First-principles data

According to QSGW, bismuth diselenide (BiSe₂) (C2/m) has a calculated VBM–CBM gap of 1.4 eV.

According to DD-r²SCANH with spin-orbit coupling, CuAlTeS (Cc) has a calculated VBM–CBM gap of 2.7 eV.

At the G0W0 with spin-orbit coupling level, AgCd₂InS₄ (Pmn2₁) shows a calculated VBM–CBM gap of 2.0 eV.

According to DFT-HSE06, Cs₂HfSe₃ (Cmcm) has a calculated VBM–CBM gap of 2.4 eV.

At the DFT-r2SCAN level, Sc₅C (C2/m) shows a calculated VBM–CBM gap of 0.0 eV.

According to G0W0 with spin-orbit coupling, Zr₃WN₆ (Cmc2₁) has a calculated VBM–CBM gap of 2.5 eV.

According to r²SCAN+rVV10, chalcopyrite silver gallium selenide (no spin) has a calculated VBM–CBM gap of 0.8 eV. Measurements on AgGaSe2 (I-42d) find a band gap of 1.79 eV (single crystal, 80 K, optical absorption edge).

According to DFT-r2SCAN, fluorite-type niobium dihydride (Fm3̄m) has a calculated VBM–CBM gap of 0.0 eV.